DFT results

PBEsol predicts that PtAgZn2 (space group Fm-3m) has a volume of 14.5 Å^3/atom.

PBEsol gives K<sub>3</sub>Tl<sub>2</sub>InO<sub>6</sub> (space group C2/m) a calculated minimum direct band gap of 1.346 eV.

PBEsol+U gives Cd<sub>2</sub>Zn<sub>3</sub>Se<sub>2</sub>Te<sub>3</sub> (space group R3m) (remark: doubtful: the gap is so narrow that the bands may be inverted) a CBM effective mass of 0.07 m_e.

sX-LDA gives In4BiSb3 (space group I4mm) (at 1 GPa) a calculated E<sub>gap</sub> of 0.00 eV.

PBEsol+DMFT gives Ti<sub>2</sub>Si<sub>3</sub> (space group P6<sub>3</sub>/mmc) a maximum dynamically screened moment of a d shell in the paramagnetic state of 0.121 Bohr magnetons, a largest unscreened (instantaneous) d-shell local moment of 1.611 Bohr magnetons and a m*/m<sub>band</sub> of 1.141.

LDA gives InI (space group Cmcm) a volume of 33.6 Å^3/atom. As measured, it has a volume of 37.35 Å³/atom (diffraction).

PBEsol predicts that CaMgTl<sub>2</sub>Cl<sub>6</sub> (space group R-3) has a volume of 26.3 Å^3/atom.

PBEsol predicts that RbNa2P (space group Pmmn) has a G<sub>VRH</sub> of 9.55 GPa, a modulus of elasticity (Hill average) of 24.07 GPa, a polycrystalline Poisson's ratio ν (Hill average) of 0.260, a polycrystalline longitudinal sound velocity of 3.581 km/s and an aggregate shear-wave velocity V<sub>S</sub> of 2.039 km/s.

PBEsol+DMFT gives MoP (space group Cmcm) (on the lattice of CrP) a maximum dynamically screened moment of a d shell in the paramagnetic state of 0.053 Bohr magnetons, a largest unscreened (instantaneous) d-shell local moment of 1.690 Bohr magnetons and a m*/m<sub>band</sub> of 1.071.

HSE06 gives Ca<sub>2</sub>Mg<sub>2</sub>SiGe (space group Pmc2<sub>1</sub>) a formation energy of -0.54 eV per atom.

LDA predicts that NaCu<sub>4</sub>P<sub>3</sub> (space group R-3m) has a volume of 15.2 Å^3/atom.

SevenNet-l3i5 (machine-learned potential) predicts that A15 Zr<sub>3</sub>Sn has a highest Γ-point phonon frequency of the simulation cell of 146.1 cm^-1.

PBEsol predicts that Cu<sub>2</sub>GaAlO<sub>4</sub> (space group Pmma) has a G<sub>VRH</sub> of 71.72 GPa, a modulus of elasticity (Hill average) of 189.2 GPa, a polycrystalline Poisson's ratio ν (Hill average) of 0.319, a polycrystalline longitudinal sound velocity of 6.857 km/s and an aggregate shear-wave velocity V<sub>S</sub> of 3.535 km/s.

r²SCAN predicts that K<sub>3</sub>NaCl<sub>4</sub> (space group Cmmm) has a cell length a of 8.699 Å, a unit cell dimension b of 12.27 Å, a lattice constant c of 4.334 Å, a ρ of 2.026 g/cm³ and a mean nearest-neighbour (NN) spacing of 3.009 Å.

PET-MAD-S 1.6 (machine-learned potential) gives K<sub>2</sub>GeSeTe (space group P2<sub>1</sub>/m) a formation energy of -0.89 eV per atom.

HSE06 gives Ge<sub>4</sub>TeSe<sub>3</sub> (space group R3m) a calculated E<sub>gap</sub> of 0.25 eV.

PBEsol predicts that Cs<sub>2</sub>CdCl<sub>3</sub>I (space group I4mm) has a volume of 35.7 Å^3/atom.

OFR2 predicts that Ti<sub>4</sub>NbC<sub>4</sub> (space group I4/m) has a formation energy of -0.93 eV per atom.

r2SCAN+D3(BJ) predicts that ZnAl<sub>2</sub>TiO<sub>6</sub> (space group R3) has a static ε<sub>r</sub> of 15.9.

PET-MAD-S 1.6 (machine-learned potential) predicts that NaAgCdSiS<sub>2</sub>Se<sub>2</sub> (space group P1) has a formation energy of -0.74 eV per atom.

HSE06 predicts that Ga<sub>6</sub>AsP<sub>2</sub>Sb<sub>3</sub> (space group C2/m) has a volume of 20.5 Å^3/atom.

SOGGA gives Hf<sub>2</sub>ZrS<sub>6</sub> (space group Cm) (+2% uniaxial strain along [100]) a calculated minimum direct band gap of 0.841 eV.

PET-OMat-S (machine-learned potential) gives Ta<sub>3</sub>VCr<sub>8</sub> (space group P-4m2) (remark: without LO-TO splitting) a highest phonon wavenumber at q = 0 (without LO–TO splitting) of 412 cm^-1.

BEEF-vdW gives LiGaS2 (space group I-42d) (remark: without LO-TO splitting) a highest phonon wavenumber at q = 0 (without LO–TO splitting) of 404 cm^-1.

r²SCAN predicts that La<sub>2</sub>Pd<sub>2</sub>PSbO<sub>2</sub> (space group P4mm) (on the lattice of La2Pd2PAsO2) has a lowest ω<sub>opt</sub>(Γ) (< 0 if imaginary) of 58.86 cm^-1.

HSE06 predicts that Y<sub>2</sub>AlSi<sub>2</sub> (space group Immm) (+0.5% biaxial strain in the (001) plane) (remark: without LO-TO splitting) has a highest phonon wavenumber at q = 0 (without LO–TO splitting) of 374 cm^-1.

r²SCAN gives In4Al2PAs5 (space group P3m1) a CBM effective mass of 0.07 m_e.

HSEsol gives SrPtAl2 (space group R3m) a mean density of states in a window of roughly ±0.2 eV centred on E<sub>F</sub> of 0.440 states/eV per atom and an avg. Fermi velocity v<sub>F</sub> of 6.050 10⁵ m/s.

PBEsol gives SrCaZnAs<sub>2</sub> (space group Cmc2<sub>1</sub>) (-0.8% biaxial strain in the (100) plane) a volume of 24.0 Å^3/atom.

PBEsol gives WRhO<sub>4</sub> (space group Cmmm) a volume of 10.8 Å^3/atom.

PBEsol predicts that Na<sub>2</sub>Ca<sub>2</sub>AsP (space group P-4m2) has an elastic modulus C<sub>44</sub> of 21.06 GPa, a polycrystalline Poisson's ratio ν (Hill average) of 0.241, a polycrystalline longitudinal sound velocity of 5.289 km/s, an aggregate shear-wave velocity V<sub>S</sub> of 3.090 km/s and a Θ<sub>D</sub> (elastic) of 343.8 K.

r²SCAN gives MgGaAlSeSTe<sub>2</sub> (space group P1) a lowest ω<sub>opt</sub>(Γ) (< 0 if imaginary) of 68.77 cm^-1, an average high-frequency dielectric constant of 6.024 and a directionally averaged long-wavelength refractive index of 2.454.